Calculated properties

At the the study of a defect in HSE06 (with r2SCAN+rVV10's lattice and size correction) level, Ge on As's site in LiMgAs [F-43m] shows a donor ionisation energy EC − ED calculated with HSE06 of 1.66 eV, a HSE06 acceptor ionisation energy of the defect, measured from the top of the valence band of 0.58 eV and a HSE06 energy separation between the deepest defect level and the nearest band edge of 0.58 eV.

According to r²SCAN, rhombohedral Ta3Bi2Cs3O12 [R-3m] has a total magnetic moment per atom of 0.0 μB per atom.

At the r²SCAN level, interstitial H in Sc3Ti3C5 [Cm] shows an interstitial hydrogen binding energy of 1.30 eV, a change in cell volume induced by one extra hydrogen atom of -1.4 Å³ and a Δμ_tot of the cell upon incorporation of a single H atom of -0.99 μB.

According to r²SCAN, tetragonal pentatungsten trisilicide [P4/nmm] has a mean atomic volume of 14 Å^3/atom.

According to the study of doping limits (r2SCAN, against HSE06's band edges), orthorhombic ordered In0.5Al0.5P [Pna2_1] has a Fermi-level limit for hole doping, measured upward from the top of the valence band of -0.35 eV, an n-type doping limit below the conduction band minimum of -0.14 eV and a larger of the doping-limit offsets EC − E_lim(n) and E_lim(p) − EV of -0.14 eV.

According to r²SCAN, a neutral vacancy on the nitrogen sublattice in monoclinic Zr5N6 [C2/m] has a vacancy-induced change in total magnetic moment of 0.00 μB.

According to r²SCAN, Ag21Cd3Si7BO32 [R3] has a mass density of 6.64 g/cm³ and an electronic DOS g(EF) of 0.34 per eV per atom.

At the r²SCAN level, tetragonal Mo4ErNa5O16 [I4_1/a] (remark: 4f moments left out) shows a total magnetic moment per atom of 0.0 μB per atom.

At the r²SCAN level, rock salt sodium fluoride [Fm-3m] shows a mean atomic volume of 12 Å^3/atom. In the lab, it shows a volume of 12.44 Å³/atom (303 K, diffraction).

According to r²SCAN, tetragonal AuPdCa2 [P4/mmm] has a shear elastic modulus of 26 GPa and an elastic modulus (E) of 68 GPa.

At the r²SCAN level, hexagonal Ir5La [P6/mmm] shows a majority-minus-minority spin polarisation of the current of 0.00 %, a minimum plasma energy ħω_p over all directions of 4.59 eV, a max. eigenvalue of the ωp tensor of 6.15 eV, a ρ × λ of 7.8 10⁻¹⁶ Ω m², a (ρλ)_min (best transport axis) of 5.7 10⁻¹⁶ Ω m² and a ρλ along the worst axis of 9.5 10⁻¹⁶ Ω m².

At the r²SCAN level, double perovskite YBa2SbO6 [Fm-3m] shows a compression modulus of 144 GPa.

According to r²SCAN, a neutral vacancy on the oxygen sublattice in monoclinic Ir3PtPb4O14 [C2/m] (O-rich) has a ΔEf of 2.0 eV.

At the r2SCAN+rVV10 level, monoclinic Cd7Ca8As6Se6 [Pm] shows a formation energy from the elements of -1.3 eV atom⁻¹.

At the HSE level, triclinic aluminum oxide [P-1] shows a theoretical Eg of 6.7 eV. When Al2O3 (phase not stated) is measured, the band gap is 9.2 eV.

According to r2SCAN+rVV10, the (001) surface of tetragonal Ru4Y5Te5 [P4/n] has an E_vac − EF of 2.6 eV.

According to r2SCAN+D4, monoclinic aluminium telluride [P2_1/c] has a total magnetic moment per atom of 0.0 μB per atom.

At the HSEsol level, TlLa11Mo12N36 [C2] shows a mean atomic volume of 16 Å^3/atom.

According to r2SCAN+rVV10, orthorhombic ZnY2BaO5 [Pnma] has a theoretical Eg of 3.6 eV.

According to HSE06 with spin-orbit coupling, orthorhombic bismuth tetroxide [Pna2_1] has an offset of the smallest direct gap above the band gap from the HSE06 hybrid functional with spin-orbit interaction of 0.04 eV.

According to r²SCAN, triclinic LaScB2O6 [P-1] has a compression modulus of 132 GPa.

At the r2SCAN+U level, orthorhombic manganese dioxide [Pnma] shows a mean atomic volume of 10 Å^3/atom. Experiment gives MnO2 (P42/mnm) a volume of 9.25 Å³/atom (diffraction).

According to r²SCAN, monoclinic W2Ta2SnZr12O36 [C2] has a compression modulus of 128 GPa.

According to r2SCAN+rVV10, orthorhombic strontium nickelate [Pnma] has an area-averaged γ of the equilibrium crystal shape (ECS) of 1.16 J/m², an area fraction of the dominant facet family in the Wulff shape of 47 %, a flatness of the minimum-surface-energy crystal shape of 1.05, an elongation of the crystal's equilibrium form of 2.25, a Wulff crystal sphericity of 0.85 and a formation energy of a 5-nanometer particle of -1.893 eV atom⁻¹.